Within HSE06, a neutral Te-on-Bi antisite in a sheet of Bi2Sb2SeTe5 (cell size N_atoms = 20) (remark: doubtful) is found to have a workfunction of 4.7 eV.
Within LAK, the (101) tetragonal Bi2O2Se surface (space group No. 139) (t_film = 7.5 Å) is found to have a calculated VBM–CBM gap of 2.3 eV.
the (100) tetragonal HgPb4Pt surface (space group No. 97) (t_film = 7.6 Å) was studied in PBE, where its surface energy equals 0.3 J/m².
WTiSe2Te2 (space group P3m1) was studied in rev-vdW-DF2, where its lattice constant a equals 3.492 Å and its cell parameter along the c axis equals 13.43 Å.
Within PBEsol, a vanadium dopant on a W site in tetragonal O6ReW (space group No. 123) (1 of 4 replaced) is found to have an electronic density of states near the Fermi level (within about 0.4 eV) of 0.147 states/eV per atom.
Within PBEsol, a Ta dopant on a Ti site in cubic O3SrTi (1 of 8 replaced) is found to have a lattice constant a of 3.910 Å, a mean dopant–neighbour distance over the 6 closest atoms of 1.964 Å and an atomic volume change ΔΩ/Ω_0 of 1.430 %.
A two-dimensional structure of monoclinic NiPS3 (space group No. 12) (layer count 1) was studied in LDA (remark: not the ground state; doubtful), where its electronic density of states near the Fermi level (within about 0.2 eV) equals 0.527 states/eV per atom and its DOS spin polarization near E_F equals 1.32 %.
Within WC, Te substituting for P in InB2P2As (space group I-4m2) (1 in 10) is found to have an electronic density of states near the Fermi level (within about 0.4 eV) of 0.142 states/eV per atom.
monoclinic N5Sc4Y (space group No. 12) was studied in HSE03, where its calculated largest gap near E_F equals 0.770 eV and its calculated energy gap between occupied and unoccupied states equals 0.770 eV.
A film, in (110) orientation, of CoTi (about 8 Å thick, with gallium in place of the outermost titanium) was studied in PW91, where its workfunction equals 4.6 eV.
A Ge dopant on a P site in rocksalt PSc (1 of 16 replaced) was studied in PBEsol, where its lattice constant a equals 5.265 Å, its mean dopant–neighbour distance over the 6 closest atoms equals 2.682 Å and its atomic volume change ΔΩ/Ω_0 equals 0.660 %.
In experiments on InSe (layered, R3m), the electron affinity is 4.45 eV (few layers). A two-dimensional structure of 3R-InSe (layer count 1) was studied in r²SCAN+D3(BJ), where its E_vac − E_CBM equals 4.3 eV.
Within PET-MAD-S 1.6 (machine-learned potential), the (100) orthorhombic CuGaS2 surface (space group No. 31) (t_film = 5.7 Å) is found to have a surface energy of 0.4 J/m².
A neutral C-on-Si antisite in 2H-CSi (in the silicon-rich limit, using a cell of 36 atoms) was studied in RPBE (remark: doubtful: it includes the strain energy of another functional's geometry), where its energy of formation equals 4.0 eV.
the (001) tetragonal CN2Ti3 surface (space group No. 139) (t_film = 12.7 Å) was studied in PBE, where its workfunction equals 3.0 eV.
Within PBE, the (111) L12 AuCu3 surface (t_film = 6.5 Å) (remark: doubtful: it includes the strain energy of another functional's geometry) is found to have a surface energy of 1.1 J/m².
the (001) orthorhombic NbPS surface (space group No. 71) (t_film = 12.0 Å) was studied in r2SCAN, where its electronic density of states near the Fermi level (within about 0.2 eV) equals 0.287 states/eV per atom.
the (110) tetragonal AgAl2Ti surface (space group No. 123) (t_film = 4.1 Å) was studied in PBE (remark: doubtful: it includes the strain energy of another functional's geometry), where its surface energy equals 1.2 J/m².
Within MACE-MPA-0 (machine-learned potential), a neutral O vacancy (site 3 of 5) in triclinic KLi4NbO5 (space group No. 2) (relative to the pure elements, supercell of 44 atoms) is found to have an energy of formation of 5.6 eV.
monoclinic Al3Ga2InN6 (space group No. 8) was studied in PBEsol, where its V/N equals 12 A^3/atom.
Within LDA, a sheet of Ni2STe (space group R3m) (1 layer) is found to have an electronic density of states near the Fermi level (within about 0.2 eV) of 0.631 states/eV per atom.
A neutral Se-on-Te antisite (next to 1 Ti and 2 Zr) in a sheet of Se2Te2TiZr (relative to the pure elements, supercell of 36 atoms) was studied in MACE-MPA-0 (machine-learned potential), where its energy of formation equals -0.5 eV.
A neutral Rh vacancy (site 2 of 2) in rhombohedral B6PtRh5 (space group No. 155) (cell size N_atoms = 24) was studied in PBEsol, where its mean outward displacement of first-shell atoms from the defect site equals 0.038 Å and its largest displacement magnitude among host-lattice atoms equals 0.090 Å.
A vanadium dopant on a Zr site in monoclinic ordered Zr0.5Ti0.5O2 (space group No. 13) (1 of 6 replaced) was studied in PBEsol, where its net spin magnetisation per cell equals 1 μB.